How well do first-principles methods describe MnSeO3 (P21/c)?

Volume. Calculations give 14.48 Å³/atom with r2SCAN+U. Experiment gives 14.76 Å³/atom (293 K, diffraction).